First-principles data

| Compound | Symmetry | Case | expt. | Functional | Remark | Mean atomic volume [A^3/atom] |
|---|---|---|---|---|---|---|
| Sr2MgMoO6 | I4/m | -1.2% uniaxial strain along [100] | unstrained Sr2MgMoO6 (P-1): volume 12.27 Å³/atom (diffraction) | PET-OMat-S (machine-learned potential) | - | 12.6 |
| ZrGe (zirconium monogermanide) | #225 | - | - | DFT-PBEsol | doubtful | 19.8 |
| cubic PbHfO3 | Pm-3m | - | PbHfO3 (Pbam): volume 14.10 Å³/atom (100 K, diffraction) | DFT-PBEsol | - | 13.9 |
| ZrTi3Si8 | Amm2 | +1.6% uniaxial strain along [010] | - | DFT-r2SCAN | - | 15.0 |
| NbZr2CN2 | #156 | - | - | DFT-r2SCAN | - | 12.0 |
| Mo2Nb2CN3 | #156 | - | - | DFT-PBE | - | 10.7 |
| CuTe | F-43m | - | CuTe (Pmmn): volume 22.45 Å³/atom (diffraction) | DFT-r2SCAN | - | 24.9 |
| MnP (manganese monophosphide) | #194 | - | MnP (Pnma): volume 12.34 Å³/atom (diffraction) | AM05 | doubtful: it relaxed to a cell whose proportions differ from the given one's by over 8% | 11.8 |
| ordered In0.5Al0.5As0.5Sb0.5 | #25 | - | - | DFT-PBE | - | 29.7 |
| MoVS4 | #187 | - | - | rev-vdW-DF2 | - | 17.5 |
| rhombohedral BaTiO3 | R3m | - | volume 12.84 Å³/atom (diffraction) | DFT (LDA) | - | 12.4 |
| ZnSnSb2 (zinc tin antimonide) | #115 | - | - | optB88-vdW | - | 33.4 |
| ordered Mg0.5Zn0.5O | #156 | ordered P3m1 structure with 17% unlike-atom pairs | - | DFT-PBE | - | 12.3 |
| Au2Ag3In5Sn2 | #8 | - | - | DFT-PBEsol | - | 21.7 |
| Cs2Rb2Cl3Br | P4mm | -0.8% biaxial strain in the (100) plane | - | PET-MAD-S 1.6 (machine-learned potential) | - | 33.8 |
| AgInNb2O7 | #119 | pressure: 2.5 GPa | - | DFT-PBE | - | 14.4 |
| cubic GeTe | Fm-3m | - | volume 27.16 Å³/atom (diffraction) | SevenNet-0 (machine-learned potential) | - | 27.1 |
| TaMo3N2 | #12 | - | - | r²SCAN+rVV10 | - | 12.2 |
| SnSi11 | #5 | - | - | DFT-PBE | - | 21.6 |
| SrAg2Si2 | #139 | pressure: 4 GPa | SrAg2Si2 (I4/mmm) at ambient pressure: volume 20.11 Å³/atom (diffraction) | DFT-PBE | - | 19.5 |
| PdNiGe2 | #31 | (001) biaxial strain, ε = +2.4% | - | DFT-PBEsol | - | 15.3 |
| ordered Al0.25Ga0.75P | #215 | - | - | GFN1-xTB (tight binding) | - | 22.2 |
| InGaAlP3 | #156 | starting from P3m1 structure 1 | - | SevenNet-0 (machine-learned potential) | - | 22.6 |
| ZnSiN2 (zinc silicon nitride) | #156 | - | - | PET-MAD-S 1.6+D3(BJ) (machine-learned potential) | - | 10.3 |
| Ti3GeO8 | #123 | - | - | MACE-MPA-0 (machine-learned potential) | - | 9.3 |
| Ge2Bi2Te5 | #8 | (001) biaxial strain, ε = -0.8% | - | DFT-PBE | - | 33.1 |
| ordered ZnSn0.5Ge0.5O3 | #146 | - | - | MACE-MPA-0+D3(BJ) (machine-learned potential) | - | 10.6 |
| MnBiS2Cl | #12 | - | MnBiS2Cl (Pnma): volume 22.68 Å³/atom (diffraction) | DFT-PBEsol | - | 21.6 |
| SnSi5Ge6 | P-4m2 | - | - | GFN1-xTB (tight binding) | - | 23.8 |
| B2 CoTi | - | - | - | RPBE | - | 13.7 |
| Mg4Se3Te | P3m1 | -0.8% uniaxial strain along [1-100] | - | PET-MAD-S 1.6 (machine-learned potential) | - | 28.0 |
| MnFe4Ni11 | #8 | - | - | MEAM (force field) | - | 11.3 |